Computed values

1. zinc-blende FeN (F-43m): PBEsol G-modulus 78 GPa, elastic modulus (E) 215 GPa
2. zincblende CdSe (F-43m): r²SCAN+rVV10 G-modulus 14 GPa, elastic modulus (E) 40 GPa [measured: CdSe (F-43m): Young's modulus = 53 GPa (film, on GaSb (211)B substrate, nanoindentation); CdSe (P63mc): shear modulus = 15.29 GPa (polycrystal, 295 K, from pulse-echo speeds of sound)]
3. Ca4Se3 (R-3m): r²SCAN+rVV10 G-modulus 25 GPa, elastic modulus (E) 63 GPa
4. Tb2V2O7 (Fd-3m): r2SCAN G-modulus 95 GPa, elastic modulus (E) 248 GPa
5. CoZn2 (I41/amd): r2SCAN G-modulus 52 GPa, elastic modulus (E) 136 GPa
6. BaCuO2 (Cmcm): r2SCAN G-modulus 37 GPa, elastic modulus (E) 96 GPa
7. beta-MnO2 (P42/mnm): r²SCAN+U G-modulus 118 GPa, elastic modulus (E) 306 GPa
8. SmPtSn (P-62m): r2SCAN G-modulus 56 GPa, elastic modulus (E) 145 GPa
9. L12 FeNi3: r2SCAN G-modulus 106 GPa, elastic modulus (E) 272 GPa
10. Gd3InO6 (R-3): r²SCAN+rVV10 G-modulus 55 GPa, elastic modulus (E) 146 GPa
11. hexagonal SrAl2O4 (P63): r2SCAN G-modulus 46 GPa, elastic modulus (E) 118 GPa
12. VO (Pmmn): r2SCAN G-modulus 99 GPa, elastic modulus (E) 252 GPa
13. MgRuO4 (P21/c): r2SCAN G-modulus 80 GPa, elastic modulus (E) 204 GPa
14. ScAsS (Pnma): r²SCAN+rVV10 G-modulus 64 GPa, elastic modulus (E) 159 GPa
15. Rh4GeSb3 (Pm): r2SCAN G-modulus 66 GPa, elastic modulus (E) 173 GPa
16. Hf3CdN (Cmcm): r2SCAN G-modulus 87 GPa, elastic modulus (E) 219 GPa
17. ScNbB3 (Cmcm): r2SCAN G-modulus 211 GPa, elastic modulus (E) 485 GPa
18. La2ReO5 (I4/m): r2SCAN G-modulus 61 GPa, elastic modulus (E) 160 GPa
19. M-type GdTaO4: r2SCAN G-modulus 73 GPa, elastic modulus (E) 190 GPa
20. CuMg2GaS4 (Pmn21): r2SCAN G-modulus 26 GPa, elastic modulus (E) 69 GPa
21. Mn2TaSe6 (C2/m): r2SCAN G-modulus 28 GPa, elastic modulus (E) 70 GPa
22. Na2ZnSe2 (Ibam): r²SCAN+rVV10 G-modulus 13 GPa, elastic modulus (E) 35 GPa
23. FeRh2Se4 (C2/m): r2SCAN G-modulus 37 GPa, elastic modulus (E) 96 GPa
24. Bi2MgMnO6 (P21/c): r²SCAN+U G-modulus 71 GPa, elastic modulus (E) 178 GPa
25. Cd2PI (I-42d): r2SCAN G-modulus 12 GPa, elastic modulus (E) 31 GPa
26. Ga2GeTe (P-4m2): r²SCAN+rVV10 G-modulus 34 GPa, elastic modulus (E) 85 GPa
27. Sr2Hf3O8 (C2/m): r2SCAN G-modulus 51 GPa, elastic modulus (E) 134 GPa
28. Ag2GeTe2Se (Imm2): r²SCAN+rVV10 G-modulus 12 GPa, elastic modulus (E) 33 GPa
29. YAlTeO6 (P312): r2SCAN G-modulus 86 GPa, elastic modulus (E) 219 GPa
30. Sc2CoGe2 (P4/mbm): r2SCAN G-modulus 61 GPa, elastic modulus (E) 153 GPa
31. orthorhombic Sr2Si: r²SCAN+rVV10 G-modulus 19 GPa, elastic modulus (E) 48 GPa
32. Sc4TiN4 (I4/m): r2SCAN G-modulus 124 GPa, elastic modulus (E) 301 GPa